Simulation summary

DD-r²SCANH with spin-orbit coupling gives Ba3Ti3O6(BO3)2 in P-62m, no. 189 a calculated energy gap of 4.49 eV.
r2SCAN predicts that KPtTl in F-43m, no. 216 has a calculated energy gap of 0.00 eV.
HSE06 predicts that lithium thioantimonate(III) in R3c, no. 161 has a calculated energy gap of 3.30 eV.
HSE06 predicts that InGaAl2N4 in Pm, no. 6 has a calculated energy gap of 3.15 eV.
r²SCAN+rVV10 gives Na2NiO2 in Cmc21 a calculated energy gap of 1.48 eV.
HSE06 gives Na2Te5 in P-1, no. 2 a calculated energy gap of 0.67 eV.
HSE06 gives ZnTeO3 in P63 a calculated energy gap of 4.88 eV.
HSE06 gives rubidium bichromate in C2/c, no. 15 a calculated energy gap of 4.30 eV.
HSE06 predicts that K2CuGaP2 in Pmma has a calculated energy gap of 0.18 eV.
HSE06 predicts that Mo3O9·H2O in Cm, no. 8 has a calculated energy gap of 3.63 eV.
r2SCAN predicts that BaCu4Sb2 in R-3m, no. 166 has a calculated energy gap of 0.00 eV.
r²SCAN+rVV10 gives PdZrSe2S2 in P-3m1, no. 164 a calculated energy gap of 0.29 eV.
HSE06 gives NaAsS2 in C2/c, no. 15 a calculated energy gap of 1.94 eV. As measured, NaAsS2 (P21/c) has a band gap of 2.23 eV.
HSE06 gives antifluorite Li2Te in Fm-3m a calculated energy gap of 3.20 eV.
HSE06 gives molybdic anhydride in Pc, no. 7 a calculated energy gap of 3.67 eV. Experimentally, MoO3 (orthorhombic layered, Pnma) has a band gap of 3.0 eV.
PBEsol gives Na2SrHgSb2 in P3m1, no. 156 a calculated energy gap of 0.00 eV.
HSE06 predicts that PbBi2Se4 in R-3m, no. 166 has a calculated energy gap of 0.90 eV. Experimentally, PbBi2Se4 (R-3m) has a band gap of 0.32 eV.
r2SCAN predicts that Ni5Be2H2 in I4/mmm, no. 139 has a calculated energy gap of 0.00 eV.
HSE06 predicts that Bi8GaB23S48 in P1 has a calculated energy gap of 2.97 eV.
HSE06 predicts that ZrTi2S6 in P21/m has a calculated energy gap of 0.96 eV.
HSE06 gives Sr6Si2NH in R3, no. 146 a calculated energy gap of 0.00 eV.
HSE06 predicts that Sr3As10P4 in P2_1/c, no. 14 has a calculated energy gap of 1.88 eV.
r2SCAN predicts that Pd5HgP in P4/mmm, no. 123 has a calculated energy gap of 0.00 eV.
r2SCAN predicts that Ca3CCl in Pm-3m, no. 221 has a calculated energy gap of 0.00 eV.